Simulation summary

crystal & space group & system & experiment & theory & volume per atom [Å³ per atom] \\
\hline
Sr₂TiZrO₆ & I4/m, tetragonal & - & - & SevenNet-l3i5+D3(BJ) (machine-learned potential) & 13.0 \\
Nb₃AsP₂ & C2, monoclinic & - & - & optB88-vdW & 16.9 \\
rutile TiO2 & P42/mnm & - & volume = 10.41 Å³/atom (diffraction) & GFN1-xTB (tight binding) & 9.3 \\
GeSiO₄ & Cmmm, orthorhombic & - & - & MACE-MPA-0 (machine-learned potential) & 8.9 \\
Ga₈P₇As & R3, rhombohedral & -2% biaxial strain in the (0001) plane & - & SevenNet-l3i5 (machine-learned potential) & 19.0 \\
low cristobalite (SiO₂) & - & - & volume = 14.35 Å³/atom (diffraction) & rigid-ion Morse (force field) & 13.3 \\
Hf₂SnGeO₈ & Immm, orthorhombic & -1.2% uniaxial strain along [100] & - & SevenNet-l3i5+D3(BJ) (machine-learned potential) & 11.7 \\
Ag₂PtV₃O₈ & Cmc2₁, orthorhombic & - & - & PBE+U & 12.0 \\
211 MAX phase Nb₂AlC & - & at 12 GPa & - & PET-MAD-S 1.6 (machine-learned potential) & 13.7 \\
NbGa₂ & P6/mmm, hexagonal & - & - & PBEsol & 15.8 \\
TiSi2 & I4/mmm & - & TiSi2 (Fddd): volume = 14.14 Å³/atom (diffraction) & PBEsol & 13.9 \\
ScCdInO₄ & R3m, rhombohedral & at 5 GPa & - & r²SCAN & 13.3 \\
L11 PtPd & - & -2% biaxial strain in the (0001) plane & - & EAM (force field) & 14.5 \\
Ta3NbSe10 & Pmm2 & - & - & SevenNet-0 (machine-learned potential) & 26.7 \\
cubic LaAlO₃ & Pm3̄m, cubic & -3% uniaxial strain along [001] & unstrained LaAlO3 (Pm-3m): volume = 11.11 Å³/atom (diffraction) & PET-OMat-S (machine-learned potential) & 10.9 \\
Pb3Si & R3m & - & - & r²SCAN & 35.9 \\